Calculations on InNi₄Sb (F4̄3m, cubic) with WC (remark: doubtful: the average over energy may be far from the value at the Fermi level itself, and can even change the other way) yield a N(E) within ~0.4 eV of E_F of 0.821 states/eV per atom.
With RPA@r2SCAN, we obtain for Ru₃V (Pm3̄m, cubic) a formation energy per atom of -0.10 eV per atom.
With GGA-PBEsol, we obtain for SnCaSrBaO (Pmmm, orthorhombic) (1:1 superlattice) a formation energy per atom of -1.54 eV per atom.
Calculations on L12 Ni3Sn (Pm-3m) with r2SCAN meta-GGA yield a volume of 12.6 Å3/atom. In experiments on it, the volume is 13.03 Å³/atom (diffraction).
Calculations on α′-FeCo with GGA-PBEsol yield a volume of 11.0 Å3/atom. Measurements on it find a volume of 11.66 Å³/atom (diffraction).
With PET-MAD-S 1.6 (machine-learned potential), we obtain for A15 Mo3Si (Pm-3n) a formation energy per atom of -0.32 eV per atom. Experiment gives it a formation enthalpy of -117 kJ/mol, or -0.302 eV/atom (298 K).
With SevenNet-0 (machine-learned potential), we obtain for NiGe2 (Fm-3m) a volume of 15.8 Å3/atom.
With HSE06 hybrid DFT, we obtain for Cu₂Sc₃ (P3̄m1, trigonal) a volume of 20.0 Å3/atom.
Calculations on IrAgCo₆Ta₂Nb₂ (R3m, rhombohedral) (2:2 superlattice) with GGA-PBEsol yield a volume of 13.3 Å3/atom.
With r2SCAN+D3(BJ)-ATM, we obtain for Pd2AgGa (P4/mmm) a formation energy per atom of -0.46 eV per atom.
Calculations on Zr4In2AlGa (Cmmm) (1 + 1 superlattice) with MACE-MPA-0 (machine-learned potential) yield a volume of 20.7 Å3/atom.
Calculations on Cd₂Zn₂Mg₂S₄TeSe (Cm, monoclinic) (1:1 superlattice) with MACE-MPA-0 (machine-learned potential) yield a volume of 25.3 Å3/atom.
Calculations on Al₂Co₂Sc (I4/mmm, tetragonal) with r2SCAN meta-GGA yield a formation energy per atom of -0.23 eV per atom.
With GGA-PBEsol, we obtain for Mg2NiAl (P63/mmc) a formation energy per atom of -0.22 eV per atom.
With r2SCAN meta-GGA, we obtain for WCo4Cu (F-43m) (remark: doubtful: a missing or small moment may come from starting with too little spin, or none) a crystal density of 11.93 g/cm3, an average distance from each atom to its closest neighbor of 2.403 Å, a cell length a of 6.454 Å and an average bond length from W to its 16 closest atoms of 2.707 Å.
With GGA-PBEsol, we obtain for AlScAg₂O₄ (P2/m, monoclinic) (1:1 superlattice) a Debye temperature from elastic constants of 420.9 K.
With WC, we obtain for CsCl-type LiMg a formation energy per atom of -0.06 eV per atom.
With SevenNet-0 (machine-learned potential), we obtain for NiIn2 (I4/mcm) a modulus of rigidity (Hill average) of 17.12 GPa, a Young's modulus E in the Hill approximation of 47.97 GPa, an elastic stiffness c11 of 122.6 GPa, an elastic stiffness c12 of 72.32 GPa, an elastic stiffness c13 of 70.25 GPa and an elastic stiffness c33 of 81.31 GPa.
Calculations on Ni₄Ru₃Co₃Y₂ (P6/mmm, hexagonal) (1:1 superlattice) with GGA-PBEsol yield a formation energy per atom of -0.11 eV per atom.
Calculations on CuCo₂Ti (P4/mmm, tetragonal) with GGA-PBEsol yield a N(E) within ~0.4 eV of E_F of 0.804 states/eV per atom, a spin polarisation near the Fermi level of -49.25 % and a maximum local spin moment of 0.453 Bohr magnetons.
Calculations on NbWSe₂S₂ (P6̄m2, hexagonal) (2:2 superlattice) with r2SCAN+D3(BJ) yield a formation energy per atom of -0.95 eV per atom.
Calculations on Sc2GeS (R-3m) with GGA-PBEsol yield a N(E) within ~0.4 eV of E_F of 0.363 states/eV per atom.
With MS-PBEl, we obtain for RhHf (Pm3̄m, cubic) (remark: doubtful: it includes the strain energy of another functional's geometry) a formation energy per atom of -0.88 eV per atom. Measurements on it find a formation enthalpy of -191.6 kJ/mol (experimental value quoted from Topor and Kleppa).
Calculations on Ti2MoCo (P4/mmm) with r2SCAN meta-GGA (remark: doubtful: it includes the strain energy of another functional's geometry) yield a formation energy per atom of -0.22 eV per atom.